Compound	Space group	Case	Method	Remark	Result	experiment
SrPbO3	Pm-3m	-	HSE06	-	mean atomic volume 15.0 Å³/atom	SrPbO3 (Pnma): volume = 14.54 Å³/atom (diffraction)
GaIn3Sb4	I-42m, No. 121	-	r²SCAN	-	formation energy from the elements -0.23 eV per atom	-
C4H6N2Te2Ge	Pmmn, No. 59	-	r²SCAN+D3(BJ)	-	formation energy from the elements 0.10 eV per atom	-
CrSiSe3	R-3	-	r²SCAN+rVV10	-	mean atomic volume 22.1 Å³/atom	-
CrS4Zr4	I4/m, No. 87	-	MACE-MPA-0 (machine-learned potential)	-	B0 99 GPa	-
BI3	P6_3/m, No. 176	P = 8 GPa	HSE06+D3	-	lattice parameter a 6.335 Å; c lattice constant 6.231 Å; ρ_calc 6.004 g cm⁻³; mean nearest-neighbor separation 2.080 Å; shortest bond length from I to its first coordination sphere 2.080 Å; longest I bond length in the first coordination shell 2.080 Å	BI3 (BCl3 type, P63/m) at ambient pressure: a = 7 Å; BI3 (P63/m) at ambient pressure: density = 3.96 g/cm³ (298 K)
CrBiTe2	R-3m	at 1.5 GPa	PBEsol	doubtful: a reported test of magnetic order or of stability may not show what is said of it	largest atomic spin magnetic moment 2.752 μ_B	-
As2La2MnS2Zn	P-4m2, No. 115	under biaxial strain of +0.5% in the (100) plane	PBEsol	-	net spin moment 0.00 Bohr magnetons per atom	-
NiPdTa	Pmmn, No. 59	-	r²SCAN	-	mean density of states in a window of roughly ±0.4 eV centred on EF 0.468 states/eV per atom	-
C12H10AgN12	P-1	-	HSE06+D3(BJ)	-	mean density of states in a window of roughly ±0.4 eV centred on EF 0.079 states/eV per atom	-
AlC2SiTi4	P-6m2, No. 187	-	r²SCAN	-	computed band-gap energy 0.00 eV	-
Ag2S5Sc2Zn	Cm, No. 8	-	GW (G0W0@r²SCAN)	-	computed band-gap energy 2.84 eV	-
MnPt2Sc	P4/mmm, No. 123	-	PBEsol+SOC	-	net spin moment 0.97 Bohr magnetons per atom	-
CoInTiZr	P4mm, No. 99	-	LDA	-	computed band-gap energy 0.00 eV	-
MnO6ReSr2	Fm-3m, No. 225	-	r²SCAN	doubtful	net spin moment 0.28 Bohr magnetons per atom	MnO6ReSr2 (double perovskite, P21/c): saturation moment per atom = 0.28 μB (4.2 K, at 5 T)
EuRh2	Fd-3m	-2.4% biaxial strain in the (001) plane	r²SCAN	-	computed band-gap energy 0.00 eV	-
Cd3MgS3Se	Amm2, No. 38	-	r²SCAN	-	formation energy from the elements -0.98 eV per atom	-
Cu2MgPd5	I4/mmm, No. 139	-	HISS	-	computed band-gap energy 0.00 eV	-
Cd4MgS3Te2	R3m, No. 160	-	HSE06	-	computed direct band gap 1.032 eV	-
S2Se4TaTi2	Cm, No. 8	-1.5% biaxial (001) strain at constant perpendicular cell length	LDA	-	mean density of states in a window of roughly ±0.2 eV centred on EF 0.440 states/eV per atom	-
InNi2	Pnma, No. 62	uniaxially strained by +1% along [001]	r²SCAN	-	mean density of states in a window of roughly ±0.4 eV centred on EF 0.748 states/eV per atom; strain energy 0.574 meV per atom; stress along the uniaxial loading direction (positive for tension) 1.510 GPa	-
FePt4Zn	P4/mmm, No. 123	under biaxial strain of -1.5% in the (001) plane	PBEsol	-	mean density of states in a window of roughly ±0.2 eV centred on EF 0.605 states/eV per atom; spin polarization near the Fermi level -13.59 %; largest atomic spin magnetic moment 2.901 μ_B; mL (most magnetic element) 0.063 μ_B; ⟨σ∥⟩ (tension positive) -5.151 GPa	-
LaMn2GeSi	I4mm	no spin	mBEEF	-	mean density of states in a window of roughly ±0.4 eV centred on EF 1.218 states/eV per atom	-
CsKAu2Cl8	C2	+1.5% shear strain between [010] and [001]	WC	doubtful	me* 7.09 m_e	-